First-principles data

We ran PET-OMAD-S (machine-learned potential) on CsCl-type LaZn in Pm-3m (-1% biaxial strain in the (111) plane) (remark: without LO-TO splitting) and found that its highest zone-center phonon frequency is 127 cm⁻¹.

When hexagonal Pt2Al in P63/mmc, no. 194 is calculated with vdW-DF (remark: doubtful: it includes the strain energy of another functional's geometry), the formation energy is -0.79 eV per atom. Experimentally, Pt2Al (Pmma) has a formation enthalpy of -264 kJ/mol (quoted from the de Boer 1988 and Pretorius 1991 compilations).

We ran PBE+D3 on zinc oxide (-0.75% [11-20] uniaxial strain) and found that its volume is 12.2 Å³ per atom. In experiments on unstrained ZnO (P63mc), the volume is 11.80 Å³/atom (diffraction).

We ran DFT (PBEsol) on Gd2AuSb4 in P-4m2 and found that its density is 9.162 g/cm³, its mean distance to the nearest neighbour is 2.942 Å, its lattice constant a is 4.368 Å, its lattice constant c is 9.485 Å and its mean distance from the Sb site to its first shell of neighbours is 3.304 Å.